First-principles data

crystal; symmetry; system; theory; remark; result; measured
Li2Ga2S3Te; C2; -; LDA; -; calculated smallest valence-to-conduction band gap at the same k-point 2.397 eV; -
Cs6BiSbTe6; R3m; -; PBEsol; -; "photon energy at which the absorption coefficient reaches 10 μm⁻¹ 1.953 eV; optical reflectance for 589 nm light 25.87 %; refractive index at a wavelength of 589 nm 2.994; k at 589 nm 0.451; refractive index at a wavelength of 193 nm 1.228; k at 193 nm 1.503"; -
LiNbIrTl; F4̄3m, no. 216; on the lattice of LiNbIrAl; vdW-DF-C09; -; "C44 122.9 GPa; Poisson's ratio (Voigt–Reuss–Hill average) 0.366; longitudinal sound speed in the polycrystalline material 5.193 km s⁻¹; transverse wave speed cT in a polycrystalline solid 2.390 km s⁻¹; elastic-constant Debye temperature TD 329.4 K"; -
Ba₅AgZn₄; P4/mmm, no. 123; -; WC; -; electronic DOS in a window of about ±0.2 eV centered on the Fermi energy 0.763 states/eV per atom; -
LaFeO₃; R3̄c, no. 167; spins up-up-down-down; PBEsol; -; ⟨dNN⟩ 2.033 Å; -
InB₃Al₄N₈; R3m, no. 160; -; PBEsol; -; electron effective mass 0.59 m0; -
R-Nb2O5; C2/m; +2.4% uniaxial strain along [001]; vdW-DF3-opt1; -; "total energy per atom referenced to zero strain 4.613 meV/atom; axial stress under uniaxial loading (tensile positive) 4.228 GPa"; -
BaSbAs₂; C2/m, no. 12; -; r²SCAN; -; atomic volume 30.3 Å³/atom; -
α-O; -; -; HSE06+D3; -; "cell length a 6.052 Å; length of lattice vector b 3.431 Å; c-axis lattice parameter 4.318 Å; volumetric mass density 1.407 g/cm³; ⟨dNN⟩ 1.209 Å; angle β between the conventional lattice vectors a and c 122.6 °"; density 1.538 g/cm³ (α)
BaLiSi; P6₃/mmc, no. 194; -; PBEsol; -; "C33 27.47 GPa; C44 3.34 GPa; Poisson's ratio (Voigt–Reuss–Hill average) 0.397; longitudinal sound speed in the polycrystalline material 3.280 km s⁻¹; elastic-constant Debye temperature TD 151.5 K"; -
C₂H₈MgN₂O₄Te₂; P2₁/c, no. 14; at 8 GPa; DD-RSH-CAM; -; calculated Eg 3.91 eV; -
Ba₄Sn; I4/m, no. 87; -; HSE06; -; E_form -0.33 eV/atom; -
δ′-NbN; P63/mmc; -; optB88-vdW; -; calculated Eg 0.00 eV; NbN (Fm-3m): band gap 0 eV (a metal, no gap)
tetragonal CaTiO₃; I4/mcm, no. 140; -0.75% uniaxial strain along [110]; PBEsol; without LO-TO splitting; maximum zone-center phonon frequency (no LO-TO splitting) 831 cm^-1; -
La₂TaN₃O; Immm, no. 71; -; MACE-MPA-0 (machine-learned potential); without LO-TO splitting; maximum zone-center phonon frequency (no LO-TO splitting) 661 cm^-1; -
CrIn; Fd3̄m, no. 227; -; HSE06; -; atomic volume 19.9 Å³/atom; -